- orthorhombic Ir3CuAl12 (Pmm2, no. 25), at a pressure of 2.5 GPa: DFT-LDA mean density of states in a window of roughly ±0.4 eV centred on E_F 0.265 states/eV per atom
- tetragonal SnGeS2 (P4mm, no. 99): rVV10 CBM effective mass 0.28 m_0
- paraelectric LiTaO3: PW91 average volume per atom 10.9 Å³ per atom [experiment: LiTaO3 (R3c): volume = 10.57 Å³/atom (293 K, diffraction)]
- cubic AlGa3P4 (P-43m, no. 215): r2SCAN meta-GGA (remark: without LO-TO splitting) highest Γ-point phonon frequency 434 cm-1
- tetragonal GeO2, (001)-plane biaxial strain: +2%: rigid-ion Morse (force field) average volume per atom 9.7 Å³ per atom [experiment: unstrained GeO2 (P42/mnm): volume = 9.26 Å³/atom (diffraction)]
- rhombohedral Co4SiGe3 (R3, no. 146): SevenNet-l3i5 (machine-learned potential) enthalpy of formation -0.33 eV/atom
- rhombohedral MnTiO3 (R3c, no. 161), at a pressure of 8 GPa: TPSS calculated energy band gap 1.35 eV
- HfNbTi2Si4 (Pmmm), +0.75% biaxial strain in the (100) plane: MACE-MPA-0 (machine-learned potential) strain energy E_s 1.000 meV atom⁻¹, ⟨σ_∥⟩ (tension positive) 1.335 GPa